Calculated properties

Within MACE-MPA-0 (machine-learned potential), CuZn<sub>3</sub>O<sub>4</sub> in P3m1 (remark: without LO-TO splitting) is found to have an ω<sub>max</sub>(Γ) of 491 1/cm.
Within PET-OMAD-S (machine-learned potential), InGa2AlSb4 in Pm (remark: without LO-TO splitting) is found to have an ω<sub>max</sub>(Γ) of 308 1/cm.
NaLaTiTaO6 in F-43m was studied in CHGNet 0.3.0 (machine-learned potential) (remark: without LO-TO splitting), where its ω<sub>max</sub>(Γ) equals 668 1/cm.
SnO2 in C2221 was studied in r²SCAN (remark: without LO-TO splitting), where its ω<sub>max</sub>(Γ) equals 948 1/cm. Experiment gives SnO2 (rutile, P42/mnm) a highest zone-centre phonon of 782 cm⁻¹ (single crystal, B2g, Raman active).
Within PET-MAD-S 1.6 (machine-learned potential), Al4P3N in P-43m (remark: without LO-TO splitting) is found to have an ω<sub>max</sub>(Γ) of 521 1/cm.
CuBeN in P2<sub>1</sub>/c was studied in PET-MAD-S 1.6 (machine-learned potential) (remark: without LO-TO splitting), where its ω<sub>max</sub>(Γ) equals 954 1/cm.
Within PBE, ordered Ge<sub>0.5</sub>Si<sub>0.5</sub>C in P-4m2 (remark: without LO-TO splitting) is found to have an ω<sub>max</sub>(Γ) of 762 1/cm.
Within PET-OMat-S (machine-learned potential), LiAu<sub>2</sub> in P6/mmm (remark: without LO-TO splitting) is found to have an ω<sub>max</sub>(Γ) of 169 1/cm.
R8 Si (+1% uniaxial strain parallel to [0001]) was studied in PBEsol (remark: without LO-TO splitting), where its ω<sub>max</sub>(Γ) equals 481 1/cm. As measured, unstrained Si (diamond cubic, Fd-3m) has a highest zone-centre phonon of 520 cm⁻¹ (single crystal, micro-Raman).
Within GFN1-xTB (tight binding), CuAu-ordered Ga<sub>0.5</sub>Al<sub>0.5</sub>As in P-4m2 (+2% uniaxial strain parallel to [001]) (remark: without LO-TO splitting) is found to have an ω<sub>max</sub>(Γ) of 327 1/cm.
Within PBEsol, InBSbAs in Pmm2 (remark: without LO-TO splitting) is found to have an ω<sub>max</sub>(Γ) of 619 1/cm.
TaOs<sub>2</sub>Al in Fm-3m was studied in PBE (remark: without LO-TO splitting), where its ω<sub>max</sub>(Γ) equals 300 1/cm.
BaSe<sub>2</sub> in I4/mmm was studied in r²SCAN (remark: without LO-TO splitting), where its ω<sub>max</sub>(Γ) equals 276 1/cm.
Within MACE-MPA-0 (machine-learned potential), GaAs in R-3m (remark: without LO-TO splitting) is found to have an ω<sub>max</sub>(Γ) of 219 1/cm. Experiment gives GaAs (F-43m) a highest zone-centre phonon of 267.5 cm⁻¹ (zone-centre TO phonon).
AuScAg<sub>2</sub> in Fm-3m (keeping the AuScZn<sub>2</sub> lattice) was studied in PBEsol (remark: without LO-TO splitting), where its ω<sub>max</sub>(Γ) equals 267 1/cm.
Within PBE, GaAlNP in P3m1 (under biaxial strain of +0.8% in the (0001) plane) (remark: without LO-TO splitting) is found to have an ω<sub>max</sub>(Γ) of 680 1/cm.
half-Heusler ScPdSb (under biaxial strain of +0.75% in the (110) plane) was studied in PBEsol (remark: without LO-TO splitting), where its ω<sub>max</sub>(Γ) equals 217 1/cm.
Within MACE-MPA-0 (machine-learned potential), Nb3WIr4Si4 in Pm (remark: without LO-TO splitting) is found to have an ω<sub>max</sub>(Γ) of 396 1/cm.
PbCaO2 in P-6m2 was studied in MACE-MPA-0 (machine-learned potential) (remark: without LO-TO splitting), where its ω<sub>max</sub>(Γ) equals 412 1/cm.
Cu3Sn in P63/mmc was studied in LDA (remark: doubtful: the k-mesh, or the interpolation on it, may be too coarse; without LO-TO splitting), where its ω<sub>max</sub>(Γ) equals 232 1/cm.
1T-TiTe<sub>2</sub> in P-3m1 (under biaxial strain of +1% in the (0001) plane) was studied in PBE+D3(BJ) (remark: without LO-TO splitting), where its ω<sub>max</sub>(Γ) equals 277 1/cm.
Sr<sub>3</sub>SnSe in P3m1 was studied in MACE-MPA-0 (machine-learned potential) (remark: without LO-TO splitting), where its ω<sub>max</sub>(Γ) equals 160 1/cm.
Ba2PbTiO6 in Fm-3m was studied in PBEsol (remark: without LO-TO splitting), where its ω<sub>max</sub>(Γ) equals 721 1/cm.
Within PBEsol, B2 ScRu (under biaxial strain of +2% in the (111) plane) (remark: without LO-TO splitting) is found to have an ω<sub>max</sub>(Γ) of 226 1/cm.
Within PBE+D3(BJ), Bi<sub>2</sub>OSBr<sub>2</sub> in P-4m2 (remark: without LO-TO splitting) is found to have an ω<sub>max</sub>(Γ) of 346 1/cm.
LiMg<sub>2</sub>Pt in Fm-3m (under biaxial strain of +0.5% in the (001) plane) was studied in PBE (remark: without LO-TO splitting), where its ω<sub>max</sub>(Γ) equals 381 1/cm.
Mn<sub>3</sub>Co<sub>3</sub>Ga<sub>2</sub> in R-3m was studied in MACE-MPA-0 (machine-learned potential) (remark: without LO-TO splitting), where its ω<sub>max</sub>(Γ) equals 221 1/cm.
Within PBE, ZnTe in F-43m (under biaxial strain of -2% in the (110) plane) (remark: without LO-TO splitting) is found to have an ω<sub>max</sub>(Γ) of 180 1/cm. In the lab, unstrained ZnTe (zinc blende, F-43m) shows a highest zone-centre phonon of 177 cm⁻¹ (single crystal, 300 K, off-resonance Raman).
Within PET-OMat-S (machine-learned potential), Ga<sub>6</sub>PAs<sub>2</sub>Sb<sub>3</sub> in Pm (remark: without LO-TO splitting) is found to have an ω<sub>max</sub>(Γ) of 327 1/cm.
Within PBE, ordered Mg<sub>0.5</sub>Zn<sub>0.5</sub>O in Pmn2<sub>1</sub> (-2% uniaxial strain parallel to [010]) (remark: without LO-TO splitting) is found to have an ω<sub>max</sub>(Γ) of 535 1/cm.
BaAlGa in P-6m2 was studied in PBEsol+D3(BJ) (remark: without LO-TO splitting), where its ω<sub>max</sub>(Γ) equals 287 1/cm.
Within PET-OMat-S (machine-learned potential), SiGe in P-6m2 (+2% uniaxial strain along [11-20]) (remark: without LO-TO splitting) is found to have an ω<sub>max</sub>(Γ) of 447 1/cm. As measured, Si0.5Ge0.5 (diamond-type random alloy, Fd-3m) has a highest zone-centre phonon of 490 cm⁻¹ (film, 300 K, Raman scattering).